Computed values

| formula | symmetry | system | method | remark | result | experiment |
|---|---|---|---|---|---|---|
| orthorhombic yttrium nickel silicide (YNiSi) | Pnma | helium in an interstitial position | r2SCAN | - | binding energy Eb of one inserted He atom -1.96 eV; effective volume of one added helium atom 6.3 Å³; change in the cell's net magnetic moment due to a single helium interstitial 0.00 Bohr magnetons | - |
| monoclinic intermetallic Sr2PdAu | P21/m | (001) face | r2SCAN | - | surface energy 0.5 J m⁻² | - |
| GdSbO2Br2 | P4mm | - | r2SCAN+rVV10 | - | energy of exfoliation 25.0 meV/Å^2 | - |
| Si: silicon with 3 O and 1 H added, in charge state +1, structure 23d2fc | - | - | r2SCAN | - | ΔE vs. initial structure -0.84 eV | - |
| tetragonal CdGeSe3 | I-42d | silver in an interstitial position | r2SCAN+rVV10 | - | binding energy Eb of one inserted Ag atom -0.68 eV; effective volume of one added silver atom 27.4 Å³; change in the cell's net magnetic moment due to a single silver interstitial 0.00 Bohr magnetons | - |
| rocksalt ZnS | - | - | PBE | - | formation enthalpy -0.5 eV/atom | ZnS (cubic, F-43m): formation enthalpy -205.2 kJ/mol, or -1.063 eV/atom (298 K) |
| rocksalt VC | Fm-3m | (100) face | r2SCAN+rVV10 | - | workfunction 4.3 eV | VC (Fm-3m): work function 3.85 eV (298 K) |
| cubic lanthanum beryllium nitride (LaBe3N3) | Pm-3n | neutral vacancy on the nitrogen sublattice, N-rich | r2SCAN | - | E_form 4.2 eV | - |
| tetragonal thallium copper aluminum selenide (Tl2Cu3AlSe4) | P42/mcm | - | HSE06 | - | computed smallest direct band-gap energy Eg,dir 1.47 eV | - |
| monoclinic LaGaBr4Cl2 | P2 | - | HSE06 | - | net magnetization 0.0 Bohr magnetons per atom | - |
| orthorhombic dysprosium palladium silicide (DyPdSi) | Pnma | - | r2SCAN | - | formation enthalpy -1.0 eV/atom | - |
| Sr3H2(BH4)2F2 | P21/c | - | PBEsol ΔSCF, scaled to measurement | - | energy of the first 4f→5d absorption band of Ce³⁺ 3.02 eV; Ce³⁺ 5d → 4f emission band position 2.52 eV | - |
| CsCl-type TaRu | - | (110) face | PBE | - | workfunction 4.5 eV | - |
| BaSrFe2O6 | R-3m | - | r2SCAN+U | - | density 5.71 g cm⁻³; decomposition energy ΔEd (compound minus competing phases) 31 meV atom⁻¹; DOS at the Fermi level 0.10 per eV per atom | - |
| Al35Ga13N48 doped with germanium and strained to −2% | - | - | HSE (32% exact exchange) | - | energy relative to the unstrained binaries 51 meV per cation | - |
| tetragonal intermetallic CaNd2Pd2 | P4/mbm | - | r2SCAN | 4f levels left out | computed band gap 0.0 eV | - |
| trigonal BaNiTeO6 | P312 | - | r2SCAN+rVV10 | - | net magnetization 0.0 Bohr magnetons per atom | - |
| cubic Ca3PCl3 | Pm-3m | hydrogen in an interstitial position | the study of a defect in DD-RSH-CAM (on r2SCAN+rVV10's structures) | - | interstitial H donor level below the CBM (DD-RSH-CAM) 1.54 eV; defect acceptor level above the VBM (DD-RSH-CAM) 2.18 eV; deepest defect level from the nearest band edge (DD-RSH-CAM) 1.54 eV | - |
| PdBi2 | P-3m1 | - | r2SCAN | - | density 10.53 g cm⁻³; decomposition energy ΔEd (compound minus competing phases) 71 meV atom⁻¹; energy of cohesion 3.03 eV/atom; DOS at the Fermi level 0.53 per eV per atom | PdBi2 (froodite, C2/m): density 11.5 g/cm³ (synthetic, measured) |
| orthorhombic barium molybdenum phosphide (BaMo4P4) | Cmmm | (001) face | PBE | - | surface energy 0.7 J m⁻² | - |
| tetragonal actinium gallium silicide (AcGaSi) | I41md | (110) face | r2SCAN | - | surface energy 0.9 J m⁻² | - |
| monoclinic Be2(BO3)(OH) | P21 | (001) face | r2SCAN+rVV10 | - | surface energy 0.9 J m⁻² | - |
| rhombohedral MgPoO3 | R-3 | - | r2SCAN | - | formation enthalpy -1.7 eV/atom | - |
| orthorhombic intermetallic ThPd | Pnma | - | r2SCAN+rVV10 | - | atomic volume 24 Å³/atom | volume 24.25 Å³/atom (diffraction) |